{"formula": "Hg₃Al₆Ge₂SiAs₁₂", "sg": "I222", "xc": "r2SCAN+rVV10", "incompressibility [GPa]": 73}
{"formula": "Zn₂As₂O₇", "sg": "P3̄", "xc": "r2SCAN+rVV10", "volume [Å³ per atom]": 11, "measured": "Zn2As2O7 (C2/c): volume 12.13 Å³/atom (240 K, diffraction)"}
{"formula": "Cs4Ge4Ta2O15", "sg": "R-3m", "xc": "r2SCAN", "volume [Å³ per atom]": 18}
{"formula": "BaSr₂TiO₅", "sg": "P4/ncc", "case": "(211) facet", "xc": "r2SCAN+U", "remark": "perhaps lowered by a distortion", "specific surface energy [J/m2]": 1.0}
{"formula": "MoB2S4", "sg": "P-6", "xc": "r2SCAN+rVV10", "net magnetization [μ_B/atom]": 0.0}
{"formula": "Sc3Pd2Pt6Sn4", "sg": "R-3m", "case": "(0001) surface", "xc": "r2SCAN", "specific surface energy [J/m2]": 1.1}
{"formula": "Co₆O₇(OH)₅", "sg": "P1", "xc": "r2SCAN+U", "modulus of rigidity (G) [GPa]": 129, "Young's modulus of elasticity [GPa]": 316}
{"formula": "La2CoHfO6", "sg": "P21/c", "xc": "r2SCAN+U, with HSE06's ε∞", "static relative permittivity": 25}
{"formula": "Hf₃InN", "sg": "Pm3̄m", "xc": "r2SCAN", "ΔH_f [eV per atom]": -0.8}
{"formula": "Ba₂CaB₂N₄", "sg": "C2/m", "xc": "r2SCAN+rVV10", "net magnetization [μ_B/atom]": 0.0}
{"formula": "GdIn₃₁O₄₈", "sg": "P2", "xc": "r2SCAN", "ΔH_f [eV per atom]": -1.9}
{"formula": "CaPbS₂", "sg": "Cmmm", "xc": "r2SCAN+rVV10", "incompressibility [GPa]": 62}